Simulation summary

Compound  Space group  System  Functional  Remark  Mean atomic volume [Å3/atom]  measured
intermetallic BaZnInGa2  Imm2, no. 44  -  PBEsol  -  23  -
intermetallic NbPt6Zn  Cmmm, no. 65  -  PBEsol  -  15  -
TiSiO4  I41/a  +4.5% uniaxial strain along [110]  MACE-MPA-0 (machine-learned potential)  -  9  -
intermetallic Ni3Fe  Pmmm, no. 47  -  PET-OMat-S (machine-learned potential)  -  11  Ni3Fe (Pm-3m): volume 11.14 Å³/atom (diffraction)
TiAgCuAl  F-43m  -  SCAN  -  15  -
HgCd3S2Se2  R3m, no. 160  ε_biax = +0.8% in the (11-20) plane  PET-OMat-S (machine-learned potential)  -  28  -
intermetallic Mn2Pd3Al  P4mm, no. 99  (110)-layered antiferromagnetic order  PBEsol  -  14  -
intermetallic LuIrAl  P-62m, no. 189  -  PBEsol  -  18  -
orthorhombic W3In2O12  -  ε_biax = +1.5% in the (001) plane  PET-OMAD-S (machine-learned potential)  -  19  unstrained W3In2O12 (Pbcn): volume 18.38 Å³/atom (diffraction)
paramontroseite VO2  -  ε_biax = -2.4% in the (010) plane  MACE-MPA-0 (machine-learned potential)  doubtful: it relaxed to a cell whose proportions differ from the given one's by over 8%  11  unstrained VO2 (Pnma): volume 11.21 Å³/atom (diffraction)
ZrTiTa2Nb4Ge4  Pmm2  -  PBEsol  -  17  -
SnWS4  Pmma  -  PBEsol  doubtful: the cells may differ in a second way, such as a distortion that only some of them made, so their differences needn't come from the stated change  20  -
AlIn6As6P  R3m, no. 160  ε_biax = -2% in the (0001) plane  r2SCAN  -  26  -
intermetallic Co3Ni  P-6m2, no. 187  ε_biax = -0.5% in the (0001) plane  PET-OMat-S (machine-learned potential)  -  11  -
Ti3AlC2  P63/mmc  -3% biaxial strain in the (11-20) plane  r2SCAN+D3(BJ)  -  12  -
chalcopyrite CuBSe2  -  -  HSE06  -  17  -
Ba3BiO (barium bismuth oxide)  Pm-3m, no. 221  -  PET-OMat-S (machine-learned potential)  -  33  -
intermetallic Ru9Pt  P-6m2, no. 187  -  r2SCAN  -  14  -
SrMnIrAs2 (strontium manganese iridium arsenide)  F222, no. 22  -0.8% uniaxial strain parallel to [001]  optPBE-vdW  -  20  -
CdHgSe2 (cadmium mercury selenide)  I-42d, no. 122  -  PET-MAD-S 1.6 (machine-learned potential)  -  29  -
Pd6Te5S  R32, no. 155  -  LDA  -  20  -
Ba2IrO4  I4/mmm  +1% biaxial strain in the (001) plane  r2SCAN+SOC  -  16  -
C6HI2N3O6  C2, no. 5  under 1.5 GPa  r2SCAN+D3(BJ)  -  14  -
Hf3Si3N8  C2, no. 5  -  r2SCAN  -  12  -